Computed values

- In3GaSe4 (Pm): PET-OMat-S+D3(BJ) (machine-learned potential) shear modulus (Hill average) 15.51 GPa, Young's modulus (Hill average) 39.17 GPa, highest zone-centre vibration of the computed cell 250.6 cm⁻¹, energy of mixing from InSe and GaSe in the R3m structure 12.21 meV/atom
- RbKS3 (Cmc21), (100) surface, 14.7 Å film: SCAN ionization potential 4.82 eV
- ZrVSe₄ (zirconium vanadium selenide) (Pc), (010)-oriented surface, 12.6 Å thick film: r²SCAN density of states within about 0.2 eV of the Fermi level 0.389 states/eV per atom, spin polarisation near the Fermi level 78.95 %, largest spin moment on one atom 1.649 μB
- ordered PbTe₀.₅Se₀.₅, two-dimensional (2D) nanosheet: PBE (remark: doubtful: the cell and its end members may not have kept one structure) energy of mixing from PbSe and PbTe as such sheets 18.05 meV/atom
- Sc₂AlN₃ (scandium aluminum nitride) (I4/mmm), (001)-oriented surface, 19.5 Å thick film: PBEsol work function 3.11 eV
- Mg3Zn2O5 (C2/m), neutral O vacancy (next to 3 Mg and 3 Zn), 30-atom cell, from the pure elements: SevenNet-l3i5 (machine-learned potential) defect formation energy 5.02 eV
- BaPS₃ (P2₁/c), germanium substituting for phosphorus, x_Ge = 12.5%: PBEsol calculated widest gap near the Fermi level 2.555 eV, calculated gap between filled and empty levels 0.130 eV [experimental value: undoped BaPS3 (P21/c): band gap = 4.3 eV (powder, 295 K, UV-vis diffuse reflectance)]
- intermetallic WSn₂ (P6₂22), (0001)-oriented surface, 12.5 Å thick film: PBEsol surface energy 1.11 J/m²
- Ni₃SO₆ (R3): PBE+U (remark: not the ground state) largest spin moment on one atom 1.720 μB
- BaRh2 (Fd-3m), Rb substituting for Ba, 1 in 8: PBEsol density of states within about 0.4 eV of the Fermi level 1.491 states/eV per atom
- InSi₂TaO₈ (I-4m2), lead substituting for indium, 1 of 4 replaced: PBEsol net spin moment of the cell 1 μB, largest spin moment on one atom 0.584 μB
- BiSnSbTe₄, two-dimensional (2D) nanosheet: HSE06@PBE calculated widest gap near the Fermi level 1.029 eV, calculated gap between filled and empty levels 1.029 eV